ordered Ge0.5Si0.5S2 (space group I-4); r2SCAN; r2SCAN-BTE κ_l ∥ a at room temperature: 8.42 W m⁻¹ K⁻¹; lattice contribution to the thermal conductivity along b at room temperature (Boltzmann transport, r2SCAN meta-GGA): 8.42 W m⁻¹ K⁻¹; lattice thermal conductivity along [001] at room temperature obtained by solving the BTE with r2SCAN force constants: 11.35 W m⁻¹ K⁻¹; phonon mean free path at 50% cumulative lattice thermal conductivity at room temperature (BTE, r2SCAN): 50.9 nm; direction-averaged phonon thermal conductivity of the isotopically pure crystal at room temperature from the Boltzmann transport equation with r2SCAN: 9.61 W m⁻¹ K⁻¹; Γ_4ph/Γ_total of heat-carrying phonons at room temperature (r2SCAN, BTE): 10.0 %
C40 niobium digermanide; r2SCAN; bulk modulus K: 155 GPa
FeNiAl5 (space group Cmcm); r2SCAN; ρ_ph(300 K) along the best-conducting direction (r2SCAN): 22.94 micro-ohm cm; ratio of the largest to the smallest principal resistivity calculated with r2SCAN: 2.66; phonon contribution to the resistivity at 77 K (Ziman formula, r2SCAN meta-GGA): 2.75 micro-ohm cm; r2SCAN phonon-limited TCR at room temperature: 0.403 % per K; electron transport lifetime τ_tr at room temperature (Drude model, r2SCAN): 31.4 fs; r2SCAN plasma frequency: 2.26 eV
ordered Mg0.75Zn0.25Te (space group I-42m); HSE06; V/N: 33 Å^3/atom
alpha-copper(II) orthovanadate; r2SCAN+U; thermal-conductivity-weighted median phonon mean free path Λ_50 at room temperature (Boltzmann transport, r2SCAN with Hubbard U): 6.6 nm; four-phonon scattering fraction for heat-carrying modes at room temperature from the Boltzmann transport equation with r2SCAN+U: 21.9 %
chalcopyrite silver aluminium sulfide (space group I-42d); r2SCAN+rVV10; phonon thermal conductivity κ_ph in the direction where it is highest, from the Boltzmann equation with r2SCAN at room temperature: 1.17 W m⁻¹ K⁻¹
Ni2In-type calcium fluoride; r2SCAN+rVV10; V/N: 12 Å^3/atom [observed: CaF2 (Fm-3m): volume = 13.58 Å³/atom (diffraction)]
calcium thioaluminate (CaAl2S4) (space group R-3m); HSE06; calculated E_gap: 2.7 eV [observed: CaAl2S4 (Fddd): band gap = 4.63 eV (single crystal, 300 K, optical energy gap)]